DFT results

GGA-PBEsol run on Nb2Se5 [Pbam], at 2 GPa finished: mean atomic volume = 26.4 A^3/atom
r²SCAN run on 2H-silver cobalt oxide, +1.5% biaxial strain parallel to (0001) finished: mean atomic volume = 11.1 A^3/atom
GGA-PBEsol run on BaSr2Nb3O9 [P4/mmm] finished: mean atomic volume = 13.2 A^3/atom
GGA-PBEsol run on hexagonal Laves phase TiFe2, -4.5% biaxial strain parallel to (0001) finished: mean atomic volume = 11.4 A^3/atom [expt.: unstrained TiFe2 (P63/mmc): volume = 13.00 Å³/atom (diffraction)]
r2SCAN+rVV10 run on NiHg4 [Im-3m], at 6 GPa finished: mean atomic volume = 20.8 A^3/atom
GGA-PBEsol run on Hf3Cu [Pm-3m] finished: mean atomic volume = 18.6 A^3/atom
r²SCAN run on Ta2Nb3C5 [Immm], uniaxial strain ε = -0.75% along [100] finished: mean atomic volume = 11.2 A^3/atom
PET-OMat-S (machine-learned potential) run on nickel selenide (NiSe) [P42/mmc], uniaxial strain ε = +3% along [001] finished: mean atomic volume = 18.7 A^3/atom [expt.: unstrained NiSe (P63/mmc): volume = 15.51 Å³/atom (diffraction)]